Computed values

Task: estimate the PBE result for the point defect Cr<sub>Mo</sub> (site 3 of 3) in W<sub>2</sub>Mo<sub>5</sub> in C2/m (1-in-20 replacement).
Answer: density of states N(E) averaged over approximately E<sub>F</sub> ± 0.4 eV 0.612 states/eV per atom

Q: What does HSE06@PBE give for the (001) surface of InCl in Cmcm (15.8 Å film)?
A: The ionization energy is 5.31 eV.

Task: estimate the r2SCAN result for NaAgSc<sub>2</sub>Se<sub>4</sub> in P4/mmm.
Answer: volume 21.4 Å3/atom

Task: estimate the MACE-MPA-0 (machine-learned potential) result for a neutral C interstitial in Ti4CN3 in P4/mmm (32-atom cell, from the pure elements).
Answer: E<sub>form</sub> 4.96 eV

As measured, MgF2 (P42/mnm) has a volume of 10.73 Å³/atom (diffraction).
Task: estimate the r2SCAN result for rutile MgF<sub>2</sub> in P4<sub>2</sub>/mnm.
Answer: volume 10.7 Å3/atom

Q: What does PBE give for the (0001) surface of rhombohedral Sb in R-3m (18.4 Å film)?
A: The density of states N(E) averaged over approximately E<sub>F</sub> ± 0.2 eV is 0.106 states/eV per atom.

Task: estimate the PET-OMat-S (machine-learned potential) result for PdNiGe<sub>2</sub> in Pmn2<sub>1</sub>.
Answer: enthalpy of formation -0.33 eV/atom

Task: estimate the B3LYP result for a (110)-oriented surface of chromatite (CaCrO<sub>4</sub>) (7.8-Å-thick slab) (remark: doubtful).
Answer: ionization energy 8.66 eV

Q: What does HSEsol give for a sheet of BiSb5Te9 in Cm (2 layers)?
A: The ionization energy is 5.11 eV.

Experimentally, bulk Bi2O3 (P21/c) has a band gap of 2.9 eV.
Task: estimate the PBE result for a Bi<sub>2</sub>O<sub>3</sub>(0001) slab in R-3c (9.2-Å-thick slab).
Answer: computed band gap 2.07 eV

Q: What does PBE+D3(BJ) give for a 2D slab of HfZrN<sub>2</sub>Cl<sub>2</sub> in R3m (layer count 3)?
A: The conduction band minimum below the vacuum level is 4.59 eV.

Q: What does PET-OMat-S (machine-learned potential) give for Si7Ge in P-43m?
A: The isotropic aggregate V<sub>S</sub> is 4.677 km/s and the Θ<sub>D</sub> (elastic) is 560.1 K.

Task: estimate the r2SCAN result for a 3R-CuInO<sub>2</sub>(11-20) slab (6.7-Å-thick slab).
Answer: ionization energy 4.64 eV

Task: estimate the r2SCAN+D3(BJ) result for a 2D slab of CdI2-type SnSe<sub>2</sub> (layer count 4).
Answer: CBM effective mass 0.32 m0

Task: estimate the PBE result for a Si<sub>2</sub>CGe(11-20) slab in P3m1 (3.5-Å-thick slab).
Answer: avg. NN distance r<sub>NN</sub> 1.931 Å, slab thickness between the outermost nuclei 2.691 Å and minimum interatomic distance 1.789 Å

Task: estimate the HSE06 result for monoclinic Ge4SSeTe2 in No. 11.
Answer: computed lowest direct bandgap 0.837 eV

Task: estimate the PBE result for NiZnSe<sub>2</sub> in R-3m.
Answer: lowest optical-branch frequency at the BZ center (negative for an imaginary mode) 63.76 cm-1

Task: estimate the r2SCAN result for the neutral point defect Si<sub>C</sub> (site 5 of 5) in TaSi<sub>4</sub>C<sub>5</sub> in R3m (vs. pure elements, 40 atoms/cell).
Answer: E<sub>form</sub> 3.87 eV

Q: What does PBE give for the point defect Cd<sub>Ag</sub> in Mg<sub>2</sub>PdAg in Cmmm (biaxial ε<sub>∥</sub> = +1.2% on (110), doping level 1/8)?
A: The substitution energy E<sub>sub</sub> is 0.21 eV.

Task: estimate the PBE result for a B20 MnSi(001) slab in P2<sub>1</sub>3 (9.0-Å-thick slab).
Answer: avg. NN distance r<sub>NN</sub> 2.333 Å, slab thickness between the outermost nuclei 7.626 Å and minimum interatomic distance 2.292 Å

Task: estimate the PBEsol+D3(BJ) result for In<sub>2</sub>GaSb<sub>3</sub> in I-4m2 (remark: doubtful: it includes the strain energy of another functional's geometry).
Answer: enthalpy of formation 0.00 eV/atom

Task: estimate the LDA result for SiC<sub>3</sub> in Cc.
Answer: volume 7.2 Å3/atom

Task: estimate the PBEsol result for spinel ZnGa<sub>2</sub>O<sub>4</sub> in Fd-3m (remark: doubtful: it includes the strain energy of another functional's geometry).
Answer: enthalpy of formation -1.88 eV/atom

Q: What does PBE+D3(BJ) give for a 2D slab of epsilon-InSe (layer count 2)?
A: The CBM effective mass is 0.15 m0.

In experiments on GeS (Pnma), the electron affinity is 4.11 eV (photoemission ionisation energy minus band gap).
Q: What does rev-vdW-DF2 give for a 2D slab of orthorhombic GeS in Pnma (layer count 2)?
A: The conduction band minimum below the vacuum level is 3.71 eV.

Task: estimate the PBE+D3(BJ) result for a two-dimensional crystal of rhombohedral CdCl6Hf in No. 146 (3 layers).
Answer: avg. NN distance r<sub>NN</sub> 2.489 Å, thickness excluding van der Waals radii 14.71 Å and average interlayer spacing 5.907 Å

Task: estimate the rev-vdW-DF2 result for MoSeTe in P-3m1.
Answer: enthalpy of formation -0.42 eV/atom

Q: What does PBEsol give for TiPdGe in P31m?
A: The unit-cell edge length a is 6.557 Å and the unit-cell edge length c is 3.686 Å.

Task: estimate the r2SCAN result for V<sub>4</sub>Fe<sub>4</sub>Bi<sub>3</sub>Sb in P-43m.
Answer: volume 16.7 Å3/atom

Task: estimate the PBE result for the neutral point defect O<sub>i</sub> in NaSb in P2<sub>1</sub>/c (supercell of 32 atoms, under antimony-rich conditions) (remark: doubtful: it includes the strain energy of another functional's geometry).
Answer: E<sub>form</sub> -2.17 eV

Q: What does RPBE+D3 give for an InGaNAs(11-20) slab in P3m1 (3.7-Å-thick slab)?
A: The computed lowest direct bandgap is 1.525 eV.

Task: estimate the PBEsol result for Ga substituting for Sn in α-Sn in Fd-3m (1 in 32) (remark: doubtful).
Answer: substitution energy E<sub>sub</sub> -0.08 eV